Calculated properties

According to r²SCAN, CaCu$_3$Ir$_4$O$_{12}$ [No. 204] has a volume of 10.4 Å³ per atom.
At the r²SCAN+rVV10 level, C6H12O [Pc] shows a volume of 7.4 Å³ per atom. As measured, it has a volume of 7.78 Å³/atom (2 K, diffraction).
According to r²SCANh, Lu$_8$Bi$_7$TeO$_{32}$ [No. 5] has a volume of 12.5 Å³ per atom.
At the HSE06 level, Cu$_2$SnSeS$_2$ [No. 9] shows a volume of 21.4 Å³ per atom.